According to SevenNet-l3i5+D3(BJ) (machine-learned potential), Sr2HfZrO6 (space group P4/mmm) has a V/N of 14.3 Å^3/atom.
At the r2SCAN+rVV10 level, MgCr2Se4 (space group Fd-3m) (under 5 GPa) shows a V/N of 20.5 Å^3/atom.
According to PET-OMat-S (machine-learned potential), Sb3N5 (space group Cmcm) has a V/N of 14.1 Å^3/atom.
According to SevenNet-0+D3(BJ) (machine-learned potential), Bi4Se3Te3 (space group Pm) ((001)-plane biaxial strain: +1%) has a V/N of 29.8 Å^3/atom.
At the LDA level, TaMo5 (space group P2/m) shows a V/N of 15.4 Å^3/atom.
According to PBE, TaVO5 (space group Cmmm) has a V/N of 17.6 Å^3/atom. Experiment gives TaVO5 (Pnma) a volume of 16.19 Å³/atom (diffraction).
According to PBE, Cs2PbSnBr6 (space group P4/mmm) has a V/N of 42.4 Å^3/atom.
According to PBE, TiPt3Si3Ge (space group Pm) has a V/N of 16.0 Å^3/atom.
At the PBE+D3(BJ) level, zinc telluride (ZnTe) (space group F-43m) shows a V/N of 28.2 Å^3/atom. Experimentally, ZnTe (F-43m) has a volume of 28.22 Å³/atom (diffraction).
According to AM05+U, CuCdGaO3 (space group P3m1) (under 4 GPa) has a V/N of 10.7 Å^3/atom.
At the SevenNet-0 (machine-learned potential) level, Ti2CrN3 (space group Immm) ((001)-plane biaxial strain: -0.8%) shows a V/N of 9.2 Å^3/atom.
At the revPBE level, Ti4CN3 (space group Pm-3m) (under 7.5 GPa) shows a V/N of 9.6 Å^3/atom.